DFT results

crystal, symmetry, case, functional, remark, result, observed
ZnRuB4 (110), Pmm2, 4.9 Å thick, PBE, -, average nearest-neighbour interatomic distance 1.833 Å; height difference between the highest and lowest nuclei in the film 3.117 Å; smallest interatomic separation 1.641 Å, -
Li4RhH4, I4/m, "N substituting for H, 1 in 16", PBEsol, -, ΔE_sub 0.07 eV, -
SnCdS3, R3m, "nanosheet, 3L", LDA, -, electronic density of states near the Fermi level (within about 0.2 eV) 0.269 states/eV per atom, -
Ga8P7Sb, Cm, -, HSE06@PBE, -, calculated bandgap 0.95 eV, -
Al5In2AsSb6, P1, "neutral indium antisite on the antimony site (InSb) (site 5 of 6), 28-atom cell, μi = μi(pure element)", PBEsol, -, E_f 1.83 eV, -
PdFeMnSi (110), F-43m, 8.2 Å thick, PBEsol, -, electronic density of states near the Fermi level (within about 0.2 eV) 0.722 states/eV per atom; spin polarization P close to the Fermi level 13.52 %; highest spin moment of any atom 3.542 μ_B, -
2H-MoTe2, P63/mmc, "neutral Te vacancy, under -2% of biaxial strain in the (0001) plane, 24-atom cell", rev-vdW-DF2, -, average outward breathing displacement of the defect's nearest neighbours -0.097 Å; max. displacement of host atoms 0.123 Å, -
Al12P9Sb2As, Cm, -, GFN1-xTB (tight binding), -, mixing enthalpy with respect to R3m Al4P3As and R3m Al4P3Sb -5.427 meV per atom, -
CdSe, -, "(10-10)-oriented film, with a thickness of about 8 Å", PBE, -, valence band maximum below the vacuum level 5.71 eV, -
Pb2SSe (11-20), R-3m, 8.6 Å thick, r2SCAN, -, calculated minimum vertical band gap 1.634 eV, "bulk PbS0.5Se0.5 (alloy, Fm-3m): band gap = 0.33 eV (300 K)"
GeSi2C2Sn, P3m1, "neutral germanium vacancy (VGe), supercell size: 24 atoms", PBE, -, average outward breathing displacement of the defect's nearest neighbours -0.435 Å; max. displacement of host atoms 0.483 Å, -
SnSe2 (001), Fd-3m, 11.1 Å thick, HSE06@PBE, -, valence band maximum below the vacuum level 6.17 eV, -
NiPtSi2 (100), Pmn21, 3.5 Å thick, PBEsol, -, vacuum work function 5.00 eV, -
3C-SiC, -, "aluminum replacing silicon (AlSi), 1/16 substitution", PBEsol, -, a-axis lattice constant 4.382 Å; mean dopant–neighbour distance over the 4 closest atoms 1.987 Å; relative variation of the volume per atom 1.023 %, -
Au2MgSiS4, Pmn21, "nanosheet, 1 ML", HSE06@PBE, "doubtful: the step to a band edge, which was taken from another method's bands, may not hold here", valence band maximum below the vacuum level 5.80 eV, -
ZnCdO2, Cmmm, -, LDA, -, average volume per atom 14.2 A^3/atom, -
CuTh2, -, "(101)-oriented film, ≈9 Å thick, Cu → Au substitution at the outermost Cu sites", PBEsol, -, electronic density of states near the Fermi level (within about 0.2 eV) 1.305 states/eV per atom, -
Ni (311), Fm-3m, 5.2 Å thick, PBE, -, electronic density of states near the Fermi level (within about 0.2 eV) 1.668 states/eV per atom; spin polarization P close to the Fermi level -77.92 %; highest spin moment of any atom 0.762 μ_B, -
CrNb2CN2, Immm, "(001) surface, 4.6 Å film", SevenNet-l3i5 (machine-learned potential), -, surface energy γ 1.90 J/m², -
SnGeBi4Se4Te4, -, "neutral tin antisite on the bismuth site (SnBi) (site 2 of 4) in a sheet, supercell size: 28 atoms", r2SCAN, doubtful, vacuum work function 5.23 eV, -
ZrHfCs4I12, R-3m, -, r2SCAN, doubtful: it includes the strain energy of another functional's geometry, ΔHf -1.62 eV atom⁻¹, -
SnTiSr2O6 (100), I4/m, 11.3 Å thick, PBEsol, -, valence band maximum below the vacuum level 5.98 eV, -
GeSi5, Imm2, -, LDA, -, calculated minimum vertical band gap 0.933 eV, -
HfSTe, P3m1, -, PBE+D3(BJ), -, electronic density of states near the Fermi level (within about 0.2 eV) 0.220 states/eV per atom, -
InAl2ScN4, Pmmm, -, MACE-MPA-0+D3(BJ) (machine-learned potential), -, average volume per atom 10.3 A^3/atom, -
orthorhombic NiGe, Pnma, "(010) surface, 3.4 Å film", PBEsol, -, average nearest-neighbour interatomic distance 2.349 Å; height difference between the highest and lowest nuclei in the film 2.595 Å; smallest interatomic separation 2.349 Å, -
HfSnO4, Cmmm, "neutral Hf-on-Sn antisite, under +1.6% of biaxial strain in the (100) plane ({110} on the underlying tetragonal axes), 24-atom cell, from the pure elements", SCAN, doubtful: it includes the strain energy of another functional's geometry, E_f -5.75 eV, -
HfC, P63mc, "boron replacing carbon (BC) (site 2 of 2), 1/16 substitution", PET-OMat-S (machine-learned potential), -, ΔE_sub 1.89 eV, -
Ge2SbAuTe5, P3m1, "bromine replacing tellurium (BrTe) (next to 6 Ge), 1/20 substitution", PBE, -, electronic density of states near the Fermi level (within about 0.4 eV) 0.383 states/eV per atom, -
ε-FeSi, P213, "(001) surface, 6.6 Å film", LDA, doubtful, vacuum work function 4.90 eV, -
Pt2KS3, R-3m, "neutral platinum antisite on the sulfur site (PtS), 24-atom cell, μi = μi(pure element)", PBEsol, -, E_f 2.86 eV, -
Li2Na2TeSe (11-20), R3m, 4.7 Å thick, r2SCAN+D3(BJ), doubtful: it includes the strain energy of another functional's geometry, surface energy γ 0.36 J/m², -